Computed values

- Tl3Fe3B2O9 [P321]: the learned potential PET-OMATPES, at its own relaxed structure and not DFT's volume V after geometry optimisation with a machine-learned force field 13.96 Å3/atom, E_f (MLIP energies, MLIP-relaxed geometries) -1.594 eV/atom, MLIP energy above competing phases (MLIP-relaxed structures) 66 meV/atom
- ZrNiAl2 [Cmcm]: the learned potential PET-OMATPES, at its own relaxed structure and not DFT's volume V after geometry optimisation with a machine-learned force field 15.63 Å3/atom, E_f (MLIP energies, MLIP-relaxed geometries) -0.667 eV/atom, MLIP energy above competing phases (MLIP-relaxed structures) 14 meV/atom
- Nd2Zn4Sb2As3 [R-3m]: the learned potential PET-OMat, at its own relaxed structure and not DFT's volume V after geometry optimisation with a machine-learned force field 25.27 Å3/atom, E_f (MLIP energies, MLIP-relaxed geometries) -0.569 eV/atom, MLIP energy above competing phases (MLIP-relaxed structures) 17 meV/atom
- LiAl2C2 [P-3m1]: the learned potential PET-MAD, at its own relaxed structure and not DFT's volume V after geometry optimisation with a machine-learned force field 11.27 Å3/atom, E_f (MLIP energies, MLIP-relaxed geometries) 0.043 eV/atom, MLIP energy above competing phases (MLIP-relaxed structures) 254 meV/atom
- TlU2O6 [P4/mmm]: the learned potential PET-OMATPES, at its own relaxed structure and not DFT's volume V after geometry optimisation with a machine-learned force field 16.88 Å3/atom, E_f (MLIP energies, MLIP-relaxed geometries) -2.981 eV/atom, MLIP energy above competing phases (MLIP-relaxed structures) 47 meV/atom
- Y3NCl6 [P-1]: the learned potential PET-MAD, at its own relaxed structure and not DFT's volume V after geometry optimisation with a machine-learned force field 24.67 Å3/atom, E_f (MLIP energies, MLIP-relaxed geometries) -2.516 eV/atom, MLIP energy above competing phases (MLIP-relaxed structures) 20 meV/atom
- Fe2O3 [P-1]: the learned potential PET-OMATPES, at its own relaxed structure and not DFT's volume V after geometry optimisation with a machine-learned force field 10.93 Å3/atom, E_f (MLIP energies, MLIP-relaxed geometries) -1.483 eV/atom, MLIP energy above competing phases (MLIP-relaxed structures) 33 meV/atom; vs measured: Fe2O3 (R-3c): volume = 10.06 Å³/atom (diffraction); Fe2O3 (α, R-3c): formation enthalpy = -824.2 kJ/mol (298 K)
- Mg4Zr5Ni6 [Amm2]: the learned potential PET-OMATPES, at its own relaxed structure and not DFT's volume V after geometry optimisation with a machine-learned force field 16.99 Å3/atom, E_f (MLIP energies, MLIP-relaxed geometries) -0.305 eV/atom, MLIP energy above competing phases (MLIP-relaxed structures) 36 meV/atom
- Na2VF4 [Cmmm]: the learned potential PET-OMATPES, at its own relaxed structure and not DFT's volume V after geometry optimisation with a machine-learned force field 13.71 Å3/atom, E_f (MLIP energies, MLIP-relaxed geometries) -2.995 eV/atom, MLIP energy above competing phases (MLIP-relaxed structures) 29 meV/atom
- KCd4As3 [I4mm]: the learned potential PET-MAD, at its own relaxed structure and not DFT's volume V after geometry optimisation with a machine-learned force field 29.02 Å3/atom, E_f (MLIP energies, MLIP-relaxed geometries) -0.306 eV/atom, MLIP energy above competing phases (MLIP-relaxed structures) 47 meV/atom; vs measured: KCd4As3 (R-3m): volume = 25.91 Å³/atom (200 K, diffraction)
- Ca2CrCl6 [P312]: the learned potential PET-OMATPES, at its own relaxed structure and not DFT's volume V after geometry optimisation with a machine-learned force field 37.65 Å3/atom, E_f (MLIP energies, MLIP-relaxed geometries) -2.180 eV/atom, MLIP energy above competing phases (MLIP-relaxed structures) 129 meV/atom
- Th6Rh16Si7 [Fm-3m]: the learned potential PET-MAD, at its own relaxed structure and not DFT's volume V after geometry optimisation with a machine-learned force field 16.58 Å3/atom, E_f (MLIP energies, MLIP-relaxed geometries) -0.985 eV/atom, MLIP energy above competing phases (MLIP-relaxed structures) 99 meV/atom